Simulation summary

According to PBEsol, Ba3As2 (I-42d) has a V/N of 36.0 A^3/atom.

At the r²SCAN+rVV10 level, LiFeS2 (I-42d) shows a V/N of 19.4 A^3/atom.

At the r²SCAN level, monoclinic Li7DyS5 (P2/m) shows a V/N of 16.9 A^3/atom.

In the lab, NaBiO3 (R-3) shows a volume of 14.31 Å³/atom (diffraction). At the r²SCANh level, ilmenite-type NaBiO3 shows a V/N of 14.2 A^3/atom.

At the r²SCAN level, rhombohedral Hf3Pb2C2 (R-3m) shows a V/N of 19.0 A^3/atom.

According to r²SCAN+U, monoclinic PbFeO4 (P2/c) has a V/N of 11.6 A^3/atom.

Measurements on CsPbI3 (Pnma) find a volume of 47.46 Å³/atom (295 K, diffraction). At the r²SCAN+rVV10 level, tetragonal CsPbI3 shows a V/N of 47.7 A^3/atom.

At the r²SCAN+rVV10 level, orthorhombic Au3SBr (Pmma) shows a V/N of 24.6 A^3/atom.

Experimentally, Pb2O(SO4) (C2/m) has a volume of 15.39 Å³/atom (diffraction). According to PBE, Pb2O(SO4) (C2/m) has a V/N of 16.6 A^3/atom.

According to r²SCAN, K2BaTa2O7 (I4/mmm) has a V/N of 14.7 A^3/atom.

At the r²SCAN+U level, MnScCl6 (C2) shows a V/N of 26.4 A^3/atom.

According to r²SCAN+rVV10, cubic Cs2YbZnF6 (Fm-3m) has a V/N of 16.7 A^3/atom.

At the r²SCAN level, tetragonal YCo2Ge2 (I4/mmm) shows a V/N of 15.5 A^3/atom.

At the r²SCAN level, tetragonal Rh5Be4Ge (P4/nmm) shows a V/N of 11.2 A^3/atom.

When YbIrIn5 (P4/mmm) is measured, the volume is 22.57 Å³/atom (diffraction). According to r²SCAN, tetragonal YbIrIn5 (P4/mmm) has a V/N of 22.9 A^3/atom.

According to r²SCAN, UIrSn (P-62m) has a V/N of 21.5 A^3/atom.

At the HSE06 level, Cs16Lu5Al11O32 (P1) shows a V/N of 18.7 A^3/atom.

According to r²SCAN, rhombohedral Sc2PtB (R-3m) has a V/N of 17.1 A^3/atom.

According to HSE06, rhombohedral BaSrBi2O6 (R3) has a V/N of 16.0 A^3/atom.

According to r²SCAN, Ag3Co(CN)6 (P-31m) has a V/N of 17.8 A^3/atom.

According to r²SCAN+rVV10, rhombohedral TlCuF6 (R-3) has a V/N of 12.5 A^3/atom.

According to r²SCAN+U, trigonal RbFe(SeO4)2 (P-3) has a V/N of 15.6 A^3/atom.

According to r²SCAN, tetragonal Cr4CoGaGe2 (I4/mcm) has a V/N of 14.1 A^3/atom.

According to r²SCAN, Li2AgAsSe4 (I-4) has a V/N of 24.8 A^3/atom.